Calculated properties

- VGa₂O₄ in Imma, orthorhombic: HISS highest spin moment of any atom 2.367 μ_B
- Na₃VBr₆ in C2, monoclinic: hybrid DFT (HSE06) highest spin moment of any atom 1.939 μ_B
- perovskite potassium nickel trifluoride: DFT (LDA) highest spin moment of any atom 1.476 μ_B [measured: ordered moment 2.2 μB (perovskite, for Ni)]
- Rb4CuSi2O7 in P-1: r²SCAN+D4 highest spin moment of any atom 0.617 μ_B
- LaVOSe₂(010) slab in C2/m, monoclinic, 7.8 Å thin film: DFT (r2SCAN) (remark: doubtful) highest spin moment of any atom 2.185 μ_B
- Gd₂OS₂(110) slab in P2₁/c, monoclinic, 10.6 Å thin film: HISS highest spin moment of any atom 6.937 μ_B
- Ga₂V₂O₇(010) slab in C2/m, monoclinic, 4.3 Å thin film: PBEsol+SOC highest spin moment of any atom 0.906 μ_B, magnitude of the largest atomic orbital magnetic moment 0.012 μ_B
- CsCrP₂S₇ in C2, monoclinic: DFT (PBEsol) highest spin moment of any atom 2.653 μ_B
- U3ReO12 in Im-3m: DFT (r2SCAN) highest spin moment of any atom 0.366 μ_B
- TiCoPtAl in R3m, rhombohedral: DFT (PBEsol) highest spin moment of any atom 1.240 μ_B
- YBiV2O8 in I-4m2, H substituting for O (site 2 of 2), 4.17% H: DFT (PBEsol) (remark: doubtful: differences from other cells or methods may come from unequal k-meshes, smearings or other settings) highest spin moment of any atom 0.604 μ_B
- SrSiV₂O₈ in P3̄, trigonal, neutral oxygen vacancy (3-fold site), calculated in a cell of 36 atoms: DFT (PBEsol) (remark: doubtful: the result may have an error that comes from the set-up or the analysis) highest spin moment of any atom 0.608 μ_B
- M-gadolinium niobate(010) slab, 16.5 Å thin film: hybrid DFT (HSE06) highest spin moment of any atom 6.939 μ_B
- 3R-cuprous aluminate, titanium incorporated on the aluminum sublattice, 1/16 substitution: r²SCAN+rVV10 (remark: doubtful: the run may have ended in a false, metastable or unconverged electronic or spin state) highest spin moment of any atom 0.732 μ_B
- inverse trirutile WV₂O₆(001) slab, 4.3 Å thin film: hybrid DFT (HSE06) highest spin moment of any atom 1.530 μ_B
- In3Ga4AsSb6 in Cm, neutral Ga vacancy (site 3 of 4), 42-atom cell: DFT (r2SCAN) highest spin moment of any atom 0.136 μ_B
- Pb₃CdSe₃Te in R3m, rhombohedral, neutral lead antisite on the tellurium site, calculated in a cell of 32 atoms: DFT (r2SCAN) highest spin moment of any atom 0.388 μ_B
- β-erbium disilicate: PBEsol+SOC highest spin moment of any atom 2.738 μ_B, magnitude of the largest atomic orbital magnetic moment 3.131 μ_B [measured: ordered moment 6.61 μB (C-type thortveitite, monoclinic, for Er, 0.32 K, neutron powder diffraction)]
- Rb₂VCl₃F(100) slab in Immm, orthorhombic, 6.3 Å thin film: DFT (r2SCAN) (remark: not the ground state) highest spin moment of any atom 2.344 μ_B
- BaVF6 in R-3m: hybrid DFT (HSE06) highest spin moment of any atom 0.837 μ_B
- Fr₂NaFeCl₆ in Fm3̄m, cubic: DFT (r2SCAN) highest spin moment of any atom 4.072 μ_B
- infinite-layer CaFeO₂ in P4/mmm, tetragonal: rSCAN highest spin moment of any atom 3.668 μ_B
- Fe₄Pt₂Pd₂Ni, (100) surface slab, thickness ≈ 11 Å, indices referred to the ordered cell, Ag substituted for the outermost Pd: DFT (PBEsol) highest spin moment of any atom 2.965 μ_B
- Rb₂MgCrH₆ in P3̄m1, trigonal: DFT (PBEsol) (remark: doubtful: two programs disagree under PBEsol) highest spin moment of any atom 1.491 μ_B
- BaNiO₃ (barium nickelate) in P6₃mc, hexagonal, phosphorus incorporated on the nickel sublattice, dopant: P, 16.7%: PBEsol+U (remark: doubtful: the cell may not be fully relaxed) highest spin moment of any atom 0.874 μ_B
- SrFeO₆I(112̄0) slab in P312, trigonal, 5.2 Å thin film: hybrid DFT (HSE06) (remark: not the ground state; doubtful: two programs disagree under PBEsol) highest spin moment of any atom 2.318 μ_B
- BaPdNiO₄ in Imma, orthorhombic: DFT (r2SCAN) highest spin moment of any atom 1.639 μ_B
- Cu₂MoBr₆, freestanding sheet: DFT (r2SCAN) highest spin moment of any atom 2.042 μ_B
- TaMn₅Al₄ in P4/mmm, tetragonal: DFT (r2SCAN) highest spin moment of any atom 3.204 μ_B
- Sr₅Ca in Pmmn, orthorhombic, zirconium incorporated on the calcium sublattice, 1/4 substitution: hybrid DFT (HSE06) highest spin moment of any atom 1.446 μ_B
- Zn2Ge3O8, (100) film, about 10 Å thick (on the ordered crystal's own axes), with Cu for the outermost Zn: HSE12s highest spin moment of any atom 0.831 μ_B
- Tl11HgNb4S16 in I-4m2: DFT (r2SCAN) highest spin moment of any atom 0.334 μ_B